Simulation summary

Crystal; Symmetry; Case; Theory; Remark; Highest phonon wavenumber at q = 0 (without LO–TO splitting) [cm^-1]; observed
SrAl4; I4/mmm; ε_[001] = -1.5%, uniaxial; DFT-PBE; without LO-TO splitting; 374; -
SrZrO3; Pm-3m; at 5 GPa; DFT-PBEsol; without LO-TO splitting; 598; -
YGaAlN3; Imm2; -; DFT-PBE; without LO-TO splitting; 603; -
HfGeO4; Pmmn; -; DFT-PBE; without LO-TO splitting; 681; -
β-MoGe2; -; -; PET-MAD-S 1.6 (machine-learned potential); without LO-TO splitting; 253; -
PbCdI4; P4/mmm; -; DFT (LDA); without LO-TO splitting; 113; -
CsCl-type TiFe; -; -; DFT-PBEsol; without LO-TO splitting; 252; -
CaSn2Sb2; P-3m1; -; PET-OMAD-S (machine-learned potential); without LO-TO splitting; 116; -
tetragonal WO3; P4/ncc; -; vdW-DF-C09; without LO-TO splitting; 1053; -
SnSi3C4; P-43m; ε_[111] = -2.4%, uniaxial; DFT (LDA); without LO-TO splitting; 817; -
cubic GaN; -; -; DFT-PBEsol; without LO-TO splitting; 536; highest zone-centre phonon 552 cm⁻¹
InAs; -; biaxially strained by -4.5% in the (001) plane; DFT-PBEsol; without LO-TO splitting; 225; unstrained InAs (zinc blende, F-43m): highest zone-centre phonon 217.3 cm⁻¹ (300 K, Raman)